Simulation summary

## SrNi2Ge2 in I4/mmm, +3% uniaxial strain along [001]
GGA-PBE results
a-axis length: 4.166 Å
length of lattice vector c: 10.66 Å
volumetric mass density: 6.290 g cm⁻³
mean NN distance: 2.566 Å
shortest Sr–neighbor distance in the first coordination shell: 3.312 Å
longest Sr–neighbour distance in the first coordination sphere: 3.814 Å
measured: unstrained SrNi2Ge2 (ThCr2Si2-type body-centered tetragonal, I4/mmm): a = 4.16, c = 10.187 Å (X-ray powder diffraction)

## rhombohedral Li2TaNbO6 in #146, biaxially strained by +2% in the (0001) plane
GGA-PBEsol results
a-axis length: 5.240 Å
length of lattice vector c: 13.64 Å
volumetric mass density: 5.894 g cm⁻³
mean NN distance: 1.949 Å
shortest Ta–neighbor distance in the first coordination shell: 1.914 Å
longest Ta–neighbour distance in the first coordination sphere: 2.084 Å

## rhombohedral LaScAl2O6 in #155, at 7.5 GPa
GGA-PBEsol results
a-axis length: 5.192 Å
length of lattice vector c: 12.66 Å
volumetric mass density: 5.628 g cm⁻³
mean NN distance: 1.937 Å
mean bond length between the Sc site and its 12 nearest neighbours: 2.599 Å

## tetragonal Sr2ZrTiO6 in #87
GGA-PBE results
a-axis length: 5.683 Å
length of lattice vector c: 8.152 Å
volumetric mass density: 5.176 g cm⁻³
mean NN distance: 2.125 Å
shortest O–neighbor distance in the first coordination shell: 1.983 Å
longest O–neighbour distance in the first coordination sphere: 2.092 Å

## cubic ordered Al0.75Ga0.25Bi in #215
GGA-PBEsol results
a-axis length: 6.345 Å
volumetric mass density: 6.413 g cm⁻³
mean NN distance: 2.746 Å
shortest Al–neighbor distance in the first coordination shell: 2.749 Å
longest Al–neighbour distance in the first coordination sphere: 2.749 Å

## tetragonal BaMgAs in #139
GGA-PBE results
remark: doubtful
a-axis length: 5.065 Å

## CdZnTe2 in R3m
GGA-PBE results
a-axis length: 4.522 Å
length of lattice vector c: 22.29 Å
volumetric mass density: 5.466 g cm⁻³
mean NN distance: 2.728 Å

## alpha-V2O5 in Pmmn
GGA-PBEsol results
a-axis length: 3.543 Å
b-axis lattice constant: 11.59 Å
length of lattice vector c: 4.260 Å
volumetric mass density: 3.453 g cm⁻³
mean NN distance: 1.696 Å
measured: a = 3.562 Å (12 K, X-ray powder diffraction, on the paper's own axes), density 3.36 g/cm³ (shcherbinaite, synthetic)